First-principles data

orthorhombic HfWV2Si4 (Pmm2)
functional: DFT-HSE06
ΔH_f: -0.27 eV per atom

tetragonal Zr3Au2 (I4/mmm)
functional: DFT-r2SCAN
ΔH_f: -0.44 eV per atom

orthorhombic CaAg5AlGa (Cmcm)
functional: DFT-PBEsol
average DOS within approximately ±0.4 eV of the Fermi level: 0.313 states/eV per atom

rhombohedral calcium nitride chloride (R-3m), strained +4.5% in shear between [1-100] and [11-20]
functional: LDA (VWN)
remark: doubtful
directionally averaged hole effective mass (harmonic mean): 2.091 m_e

monoclinic Pb8S5SeTe2 (P2/m), uniaxial strain ε = +3% along [001]
functional: DFT-HSE06
atomic volume: 29.1 Å3/atom

hexagonal CeV2 (P6/mmm), with the lattice vectors of LuV2
functional: DFT-PBEsol
net magnetic moment μ: 0.24 μB/atom

tetragonal Rh2Pt2Ni3Al7 (P4/mmm)
functional: DFT-PBEsol
ΔH_f: -0.86 eV per atom

triclinic C8H6I4 (P-1), at p = 6 GPa
functional: rVV10
atomic volume: 13.4 Å3/atom

trigonal SrMoTeO6 (P312)
functional: DD-r²SCANH
theoretical direct band gap: 2.028 eV

orthorhombic chlorine (Cmce), uniaxial strain ε = +1.5% along [100]
functional: DFT (LDA)
remark: doubtful: the cell may not be fully relaxed
CBM effective mass: 1.86 m_e

cubic K2TaNbO6 (Fm-3m)
functional: DFT-r2SCAN
remark: without LO-TO splitting
top zone-centre optical mode: 911 cm^-1

tetragonal YFeCd5 (P4/mmm), under biaxial strain of +0.8% in the (110) plane
functional: MACE-MPA-0 (machine-learned potential)
remark: not the ground state
energy relative to the unstrained structure: 0.733 meV/atom
mean in-plane normal stress in the tension-positive convention: 0.640 GPa

tetragonal lithium cyanamide (I4/mmm), under biaxial strain of -1% in the (001) plane
functional: DFT (LDA)
atomic volume: 10.8 Å3/atom
experiment: unstrained Li2CN2 (I4/mmm): volume = 11.78 Å³/atom (diffraction)

ScInAl2N4 (P3m1)
functional: DFT-PBEsol
second-order elastic constant C13: 112.5 GPa
second-order elastic constant C33: 271.4 GPa
second-order elastic constant C44: 61.07 GPa
Poisson's ratio ν_H in the Hill approximation: 0.314
longitudinal sound speed in the polycrystalline material: 7.628 km s⁻¹
polycrystalline transverse sound velocity: 3.975 km s⁻¹

CaSnSeO6 (P312)
functional: TASK
directionally averaged hole effective mass (harmonic mean): 4.059 m_e

orthorhombic PbHfS3 (Pnma)
functional: sX-LDA
theoretical direct band gap: 1.416 eV

orthorhombic AlMo5 (Cmmm)
functional: DFT-PBEsol
atomic volume: 15.2 Å3/atom

Sc5AsO4 (Immm)
functional: DFT-HSE06
theoretical bandgap: 0.00 eV

orthorhombic Zr2AgAuCd4 (Amm2)
functional: DFT-r2SCAN
average DOS within approximately ±0.2 eV of the Fermi level: 0.506 states/eV per atom

trigonal CrNb3C2N2 (P3m1)
functional: r²SCAN+rVV10
atomic volume: 10.4 Å3/atom

cubic CaAs (Fm-3m)
functional: PET-MAD-S 1.6 (machine-learned potential)
ΔH_f: -0.93 eV per atom

Ga3B5N6Sb2 (Pm), at 5 GPa
functional: DFT-PBEsol
lattice parameter along the a axis: 4.981 angstrom
b-axis lattice constant: 5.364 angstrom
c-axis lattice parameter: 6.973 angstrom
ρ_calc: 5.266 g/cm³
nearest-neighbor distance averaged over all atoms: 1.616 angstrom
shortest B–X distance (X in the first shell): 1.383 angstrom

cubic CuHf (Pm-3m)
functional: DFT-PBEsol
ΔH_f: -0.10 eV per atom

hexagonal Mo4SiC2P (P-6m2)
functional: PET-OMat-S (machine-learned potential)
ΔH_f: -0.20 eV per atom